Calculated properties

[MACE-MPA-0 (machine-learned potential)] Pb2Si3O8 (C2/m): lowest optical phonon at the zone centre (negative if imaginary) = 78.17 cm⁻¹
[r2SCAN meta-GGA] BaCo2Si (Pmmn) (remark: doubtful: two programs disagree under PBEsol): lattice constant c = 6.003 Å
[DFT (PBEsol)] NiMo2TiSi4 (Pm): energy of formation = -0.42 eV/atom
[vdW-DF3-opt2] Al4InN2As3 (I-4m2): density of states within about 0.2 eV of the Fermi level = 0.123 states/eV per atom
[r2SCAN meta-GGA] Sn4Rh (P3121), (11-20) biaxial strain, ε = +2%: volume = 23.9 Å³/atom
[Stillinger-Weber (force field)] Cd3Hg2S5 (Imm2): bulk modulus = 64 GPa
[DD-r²SCANH] C6H6O7 (P212121), under an applied pressure of 0.5 GPa: computed smallest direct gap = 8.965 eV
[r2SCAN meta-GGA] NaLi2AcP2 (P-3m1), +0.8% uniaxial strain along [0001]: onset of strong absorption (10 per μm) = 1.815 eV, reflectance at 589 nm = 32.00 %, refractive index at 589 nm = 3.439, extinction coefficient at 589 nm = 0.726, refractive index at 193 nm = 1.368, extinction coefficient at 193 nm = 2.443
[r2SCAN meta-GGA] AgCuSc2O4 (P-6m2): volume = 13.3 Å³/atom
[HSE06 hybrid DFT] Tl2LaAcTe3Se (Cm), Cm-type order, 50% pairs of dissimilar atoms: computed band gap = 1.75 eV
[HSE06+D3] Al2Cd2Se3Te2 (P-3m1), (0001) biaxial strain, ε = -1.5%: computed band gap = 1.73 eV
[r²SCAN+D3(BJ)] hcp Ar (P63/mmc): volume = 37.1 Å³/atom
[EAM (force field)] Cu3AgCo (R3m), (0001) biaxial strain, ε = -3%: volume = 12.6 Å³/atom
[DFT (PBEsol)] ordered HfZrCSe0.5S0.5 (P3m1), P3m1-type order, 37% pairs of dissimilar atoms: volume = 15.2 Å³/atom
[WC] ZnLa3O (Pm-3m): energy of formation = -1.28 eV/atom
[r2SCAN meta-GGA] AgLiSi2 (P-6m2): computed band gap = 0.00 eV
[PET-MAD-S 1.6 (machine-learned potential)] TaRbP2O8 (C2/m), uniaxially strained by +1.5% along [001]: volume = 16.0 Å³/atom
[MACE-MPA-0+D3(BJ) (machine-learned potential)] C6F15P (R-3), at 1.5 GPa: volume = 12.3 Å³/atom; vs experiment: C6F15P (R-3) at ambient pressure: volume = 12.85 Å³/atom (100 K, diffraction)
[PET-OMAD-S (machine-learned potential)] Ta5Pb2C3 (R-3m): volume = 15.0 Å³/atom
[HSE12s] WV2Ti (Immm), (100) biaxial strain, ε = -3%: volume = 14.4 Å³/atom
[optB86b-vdW] Co5Y2P2 (P4/mmm), (001) biaxial strain, ε = -3%: density of states within about 0.2 eV of the Fermi level = 0.635 states/eV per atom
[SevenNet-0 (machine-learned potential)] Pd5La (F-43m), at the lattice parameters of LaCu5: longitudinal speed of sound in a polycrystal = 5.373 km/s, transverse speed of sound in a polycrystal = 2.268 km/s, elastic Debye temperature = 305.7 K
[PET-OMAD-S+D3(BJ) (machine-learned potential)] SiHBr3 (P63), under an applied pressure of 2 GPa (remark: without LO-TO splitting): top optical phonon = 2262 cm-1
[r²SCAN+D3(BJ)] C6H5NO3 (P21/m), at 1 GPa: volume = 9.0 Å³/atom; vs experiment: C6H5NO3 (P21/m) at ambient pressure: volume = 9.91 Å³/atom (125 K, diffraction)
[DFT (PBEsol)] In3Ag2Co2Sb3 (P3m1), at 4 GPa: volume = 19.8 Å³/atom
[r2SCAN meta-GGA] Rh3V (Pm-3m), (111) biaxial strain, ε = +2.4%: lattice constant a = 3.825 Å, density = 10.68 g/cm³, mean distance to the nearest neighbour = 2.673 Å, shortest distance from V to its first shell of neighbours = 2.673 Å, longest distance from V to its first shell of neighbours = 2.736 Å, strain normal to the (111) plane = -1.192 %; vs experiment: unstrained Rh3V (L1_2, Pm-3m): a = 3.795 Å
[SCAN] ordered Al0.5Ga0.5Sb0.75As0.25 (P3m1): median energy of the optical transitions = 3.589 eV
[r²SCAN+rVV10] Ta2WVTe8 (P3m1), +0.8% biaxial strain in the (0001) plane (remark: doubtful: the cells may be in different spin or electronic states, so their differences needn't come from the stated change): net moment = 0.21 μB/atom
[r2SCAN meta-GGA] CuCo3Nb2 (R-3m), (10-10) biaxial strain, ε = -2%: lattice constant c = 11.23 Å, density = 9.538 g/cm³, mean distance to the nearest neighbour = 2.447 Å, shortest distance from Nb to its first shell of neighbours = 2.690 Å, longest distance from Nb to its first shell of neighbours = 2.929 Å, strain normal to the (10-10) plane = 1.647 %
[MS2] ZrMnPt2 (P4/mmm): density of states within about 0.2 eV of the Fermi level = 0.504 states/eV per atom, mean Fermi velocity = 4.151 10⁵ m/s, spin polarisation near the Fermi level = -91.46 %, largest spin moment on one atom = 3.115 μB
[DFT (PBEsol)] Li5PO5 (C2/m): volume = 8.0 Å³/atom
[LAK] Cu2CaO3 (Pmmn), under uniaxial strain of +3% in the [100] direction, other dimensions fixed: density of states within about 0.4 eV of the Fermi level = 0.291 states/eV per atom